Simulation summary

tetragonal CrAu2Ni (I-4m2, tetragonal), uniaxially strained by -2.4% along [110]; PBEsol; magnetization M 0.00 μB per atom
tetragonal Mn2Cu9Sb (P4/mmm, tetragonal); N12; magnetization M 0.64 μB per atom
tetragonal Hf2CoIn (P4/mmm, tetragonal), spins antiparallel between neighbouring (100) planes; HSE06; magnetization M 0.00 μB per atom
tetragonal Sc2HfTiRu2Co2 (P4mm, tetragonal), +3.38% shear deformation between [001] and [110]; LDA; magnetization M 0.00 μB per atom
rhombohedral RuGaCl6 (R-3, rhombohedral), (0001) plane strained biaxially by +3%, remaining dimensions unchanged; PBEsol; magnetization M 0.12 μB per atom
triclinic FeWCl7 (P1, triclinic); HSE06+D3(BJ); magnetization M 0.33 μB per atom
hexagonal MnTe (manganese(II) telluride) (P6_3/mmc, hexagonal); HSEsol (remark: not the ground state); magnetization M 2.31 μB per atom
orthorhombic BaFeNiP2 (F222, orthorhombic); MGGAC; magnetization M 0.00 μB per atom
tetragonal CrCo2PdN (P4/mmm, tetragonal), uniaxially strained by +2.4% along [001]; LDA; magnetization M 0.96 μB per atom
rhombohedral NiTiO3 (nickel(II) titanate) (R32, rhombohedral), (0001) plane strained biaxially by -4.5%, remaining dimensions unchanged; PBEsol (remark: not the ground state; doubtful: the cell isn't fully relaxed); magnetization M 0.39 μB per atom [expt.: unstrained NiTiO3 (R-3): saturation moment per atom = 0.446 μB (in a saturating field, 1.5 K, pulsed-field magnetisation)]
Ni3FePt4 (P4/mmm); PBEsol+SOC; magnetization M 0.74 μB per atom
tetragonal Mo2Mn (I4/mmm, tetragonal); HSE06 (remark: not the ground state); magnetization M 0.94 μB per atom